{"formula": "CoNi₃Ge₂Si₂", "sg": "Pm, #6", "xc": "revPBE", "electronic DOS in a window of about ±0.2 eV centered on the Fermi energy [states/eV per atom]": 0.280}
{"formula": "cubic cesium antimonide", "sg": "Fm-3m, #225", "case": "(110) in-plane biaxial strain of +0.8%", "xc": "PBE", "total energy per atom referenced to zero strain [meV/atom]": 0.363, "average in-plane normal stress (+ tensile, − compressive) [GPa]": 0.158}
{"formula": "AuAgSn₃", "sg": "C2, #5", "case": "ε_[100] = +1.5%, uniaxial", "xc": "r2SCAN", "electronic DOS in a window of about ±0.2 eV centered on the Fermi energy [states/eV per atom]": 0.352, "total energy per atom referenced to zero strain [meV/atom]": 0.661, "uniaxial stress (+ tensile, − compressive) [GPa]": 0.651}
{"formula": "ordered Zr₀.₅Ti₀.₅O₂", "sg": "P2₁, #4", "xc": "r2SCAN", "unit-cell parameter a [Å]": 4.984, "b lattice parameter [Å]": 5.069, "cell parameter along the c axis [Å]": 5.158, "ρ_calc [g/cm^3]": 5.242, "average distance from each atom to its closest neighbor [Å]": 1.992, "β angle of the conventional unit cell [degrees]": 99.11, "measured": "Zr0.5Ti0.5O2 (orthorhombic, Pbcn): density = 5.06 g/cm³"}
{"formula": "MnFe₆Pt₂Ni", "sg": "P4mm, #99", "xc": "PBEsol", "remark": "doubtful", "cell volume per atom [A^3/atom]": 11.9}
{"formula": "Gd2O2Se", "sg": "P-3m1", "case": "-2.4% uniaxial strain along [0001]", "xc": "PBE", "magnetization M [μB per atom]": 2.80}
{"formula": "NiPd", "sg": "Pm-3m, #221", "case": "at a pressure of 1.5 GPa", "xc": "SevenNet-0 (machine-learned potential)", "compression modulus [GPa]": 200}
{"formula": "InAlP2", "sg": "P3m1", "xc": "PBEsol", "average electron effective mass [mₑ]": 0.38}
{"formula": "As₂PI", "sg": "R-3m, #166", "case": "at a pressure of 4.5 GPa", "xc": "LAK", "electronic DOS in a window of about ±0.2 eV centered on the Fermi energy [states/eV per atom]": 0.458, "average band velocity magnitude at E_F [10⁵ m/s]": 9.010}
{"formula": "Sb2Te3", "case": "sheet, -1.5% biaxial strain in its plane", "xc": "HSEsol", "electron affinity [eV]": 4.15}
{"formula": "RuCo₂NiSi₈", "sg": "P2/m, #10", "xc": "revTPSS", "electronic DOS in a window of about ±0.4 eV centered on the Fermi energy [states/eV per atom]": 0.330}
{"formula": "MoReTe4", "sg": "P-6m2", "xc": "LDA", "electronic DOS in a window of about ±0.2 eV centered on the Fermi energy [states/eV per atom]": 0.655, "maximum atom-resolved spin moment [Bohr magnetons]": 0.001}
{"formula": "ordered Mg₀.₄Zn₀.₆S₀.₈Se₀.₂", "sg": "R3m, #160", "xc": "PBE0", "calculated lowest direct band-gap energy E_dir [eV]": 3.547}
{"formula": "Cs4TiGeCl12", "sg": "R-3m", "xc": "SevenNet-0 (machine-learned potential)", "lowest zone-center optical phonon frequency (negative if imaginary) [1/cm]": 17.90}
{"formula": "Ag2HgI4", "sg": "I-4", "xc": "MS2", "remark": "doubtful: it includes the strain energy of another functional's geometry", "heat of formation [eV atom⁻¹]": -0.33}
{"formula": "ordered Sc₀.₅In₀.₅N", "sg": "R-3m, #166", "case": "(0001) in-plane biaxial strain of -2%", "xc": "PBE", "lowest zone-center optical phonon frequency (negative if imaginary) [1/cm]": 131.8, "orientationally averaged electronic relative permittivity ε_r,∞": 9.021}
{"formula": "ordered In₀.₇₅Ga₀.₂₅", "sg": "Cmmm, #65", "case": "(100) in-plane biaxial strain of -3%", "xc": "r2SCAN", "electronic DOS in a window of about ±0.2 eV centered on the Fermi energy [states/eV per atom]": 0.413, "average in-plane normal stress (+ tensile, − compressive) [GPa]": -1.380}
{"formula": "NaAgSe", "sg": "P4/nmm, #129", "case": "(001) in-plane biaxial strain of +1.5%, no out-of-plane cell relaxation", "xc": "LDA", "remark": "without LO-TO splitting", "highest Γ-point phonon frequency [1/cm]": 171}
{"formula": "Co2PGe", "sg": "P-6m2", "xc": "PET-OMat-S (machine-learned potential)", "remark": "without LO-TO splitting", "highest Γ-point phonon frequency [1/cm]": 326}
{"formula": "WTi₂VS₈", "sg": "Cmm2, #35", "case": "(001) in-plane biaxial strain of +1.2%", "xc": "r2SCAN", "cell volume per atom [A^3/atom]": 19.1}
{"formula": "AlGaHfMoO₈", "sg": "Cm, #8", "case": "(010) in-plane biaxial strain of -2.4%", "xc": "vdW-DF-C09", "remark": "doubtful", "hole effective mass (harmonic mean over directions) [mₑ]": 7.620}
{"formula": "nickel tungstate", "sg": "P2/c, #13", "xc": "HSEsol", "calculated E_g [eV]": 3.03, "measured": "optical gap = 3.0 eV (from a Tauc plot that assumes an indirect gap, at room temperature, by optical absorption, on a platelet of compacted powder)"}
{"formula": "Pd", "sg": "Fm-3m", "xc": "PBE", "electronic DOS in a window of about ±0.2 eV centered on the Fermi energy [states/eV per atom]": 2.250, "average band velocity magnitude at E_F [10⁵ m/s]": 2.679}
{"formula": "copper(I) chloride", "sg": "F-43m, #216", "case": "in the unit cell of CuBr", "xc": "GFN1-xTB (tight binding)", "Hill shear modulus [GPa]": 16.76, "Hill Young's modulus E_H [GPa]": 42.03, "elastic modulus C11 [GPa]": 43.28, "elastic modulus C12 [GPa]": 21.06, "elastic modulus C44 [GPa]": 22.08, "measured": "unstrained CuCl (F-43m): shear modulus = 8.9 GPa, Young's modulus = 24.8 GPa; unstrained CuCl (cubic, F-43m): C12 = 36.3 GPa (single crystal, 298 K), C44 = 14.5 GPa; unstrained CuCl (sphalerite, F-43m): C11 = 45.4 GPa"}